GW (G0W0@r2SCAN) gives InGa3TeSe2S in Pm a theoretical bandgap energy of 1.80 eV.

HSE06 gives CaYAuGe in F-43m a theoretical bandgap energy of 0.00 eV.

PBEsol+D3(BJ) gives monoclinic Ca2AlGeAs in P21/m a theoretical bandgap energy of 0.00 eV.

rMS-RPBEl predicts that hexagonal RuPt in P-6m2 has a theoretical bandgap energy of 0.00 eV.

HSE06 gives the tetragonal GeSiC(110) surface in I41md (film 5.9 angstroms in thickness) a theoretical bandgap energy of 0.00 eV.

HSE12 predicts that the monoclinic KCl2(010) surface in C2/m (film 10.8 angstroms in thickness) has a theoretical bandgap energy of 3.85 eV.

MS2 gives monoclinic SrGe2Br6 in C2/m a theoretical bandgap energy of 2.73 eV.

HSE06 gives the monoclinic InGa3Al2N6(100) surface in C2 (film 9.6 angstroms in thickness) a theoretical bandgap energy of 2.70 eV.

MN12-SX gives Cr2C in I4/mcm a theoretical bandgap energy of 0.00 eV.

HSE06 gives the (001) surface of scheelite-type ScVO4 in I41/a (10.6 Å film) a theoretical bandgap energy of 4.13 eV. In the lab, bulk ScVO4 (I41/amd) shows an optical gap of 3.49 eV (77 K, lowest band of the luminescence excitation spectrum).

r2SCAN+SOC gives the tetragonal Zr4PtCu(110) surface in P4/mmm (film 4.6 angstroms in thickness) a theoretical bandgap energy of 0.00 eV.

HSE06 predicts that the orthorhombic YNbN2(100) surface in Pnma (film 5.6 angstroms in thickness) has a theoretical bandgap energy of 0.27 eV.

HISS gives the orthorhombic HfSi2C3(100) surface in Imm2 (film 8.0 angstroms in thickness) a theoretical bandgap energy of 1.83 eV.

revM11 gives monoclinic BeZnCd4Te6 in Cm a theoretical bandgap energy of 6.09 eV.

HSE06 predicts that tetragonal ordered CdS0.8Te0.2 in I-4m2 has a theoretical bandgap energy of 1.32 eV. Measurements on CdS0.8Te0.2 (alloy, wurtzite, P63mc) find an optical gap of 2.0 eV (film, direct allowed transition, optical transmission).

HSE12+SOC predicts that orthorhombic La3Al3Si in Imm2 has a theoretical bandgap energy of 0.00 eV.

r2SCAN+D3(BJ)-ATM predicts that the tetragonal Li2AcBS4(100) surface in I-42m (film 6.3 angstroms in thickness) has a theoretical bandgap energy of 2.35 eV.

optPBE-vdW predicts that the hexagonal Hf3N(11-20) surface in P6322 (film 8.3 angstroms in thickness) has a theoretical bandgap energy of 0.00 eV.

rVV10 predicts that a sheet of HfZrS2Te2 in P2/m (1 layer) has a theoretical bandgap energy of 0.00 eV.

HISS gives BaMg2Bi2 in I4/mmm a theoretical bandgap energy of 0.71 eV.

HSE06 gives the tetragonal CoNi4(110) surface in I4/m (film 11.6 angstroms in thickness) a theoretical bandgap energy of 0.00 eV.

r2SCAN gives tetragonal Pt5Pd3 in P4/mmm a theoretical bandgap energy of 0.00 eV.

r2SCAN predicts that the orthorhombic ordered PtGe0.5Sn0.5(100) surface in Pmmn (film 11.9 angstroms in thickness) has a theoretical bandgap energy of 0.00 eV.

B3PW91 gives orthorhombic NaHSe (sodium hydrogen selenide) in Ama2 a theoretical bandgap energy of 3.67 eV.